* MgZn₄STe₄ [No. 119]: PBEsol density ρ 5.093 g/cm^3, mean nearest-neighbour (NN) spacing 2.570 Å, unit-cell edge length a 4.240 Å, unit-cell parameter c 30.05 Å, mean bond length between the Zn site and its 4 nearest neighbours 2.566 Å
* PbMg₂SeTe₂ [No. 156]: r2SCAN density ρ 4.702 g/cm^3, mean nearest-neighbour (NN) spacing 2.778 Å, unit-cell edge length a 4.439 Å, unit-cell parameter c 12.21 Å, mean bond length between the Mg site and its 4 nearest neighbours 2.731 Å
* RbLaO2 [R-3m]: PBEsol density ρ 5.517 g/cm^3, mean nearest-neighbour (NN) spacing 2.576 Å, unit-cell edge length a 3.711 Å, unit-cell parameter c 19.41 Å, mean bond length between the La site and its 6 nearest neighbours 2.445 Å; vs measured: a = 3.739, c = 19.64 Å (diffraction)
* TiNbV₂Pd₁₂ [No. 139]: PBEsol density ρ 10.90 g/cm^3, mean nearest-neighbour (NN) spacing 2.729 Å, unit-cell edge length a 5.473 Å, unit-cell parameter c 15.47 Å, mean bond length between the Nb site and its 12 nearest neighbours 2.737 Å